Computed values

[GGA-PBEsol] ordered Mg0.5Cd0.5O (R3m) (remark: doubtful): ε(0) = 8.7
[GGA-PBEsol] MgBa2S2Br2 (I4/mmm), +1% equibiaxial strain in (100): ε(0) = 15.4
[r²SCAN] orthorhombic bismuth metasilicate (Cmc21), -1.5% biaxial strain parallel to (100), zero out-of-plane strain: ε(0) = 34.7 [measured: unstrained Bi2SiO5 (orthorhombic, Cmc21): static permittivity = 30]
[GGA-PBEsol] zinc tungsten oxide (ZnWO4) (P2/c), -1.2% uniaxial deformation along [001]: ε(0) = 18.6 [measured: unstrained ZnWO4 (P2/c): static permittivity = 15 (microwave permittivity)]
[r²SCAN] MgCd4S2Se3 (Imm2), +3% biaxial strain in the (001) plane, other dimensions held: ε(0) = 9.9
[GGA-PBEsol] CaCu2SiS4 (I-42m), +1.6% uniaxial strain along [100]: ε(0) = 10.9
[GGA-PBEsol] ordered ZnS0.6Se0.4 (I-4m2): ε(0) = 9.6
[r²SCAN] fergusonite LaNbO4 (C2/c), +1.2% biaxial strain in the (001) plane: ε(0) = 19.4 [measured: unstrained LaNbO4 (C2/c): static permittivity = 20 (ceramic, microwave frequency)]
[GGA-PBEsol] LiAuRb2Se2 (C2/m): ε(0) = 8.8
[GGA-PBEsol] Sc2Se2Te (Immm) (remark: doubtful): ε(0) = 25.1
[r²SCAN] RuYNaH6 (F-43m), -2.4% equibiaxial strain in (111): ε(0) = 11.2
[r²SCAN] Ba2Cd2O2SeTe (P3m1), on the lattice of Ba2Zn2O2SeTe: ε(0) = 9.9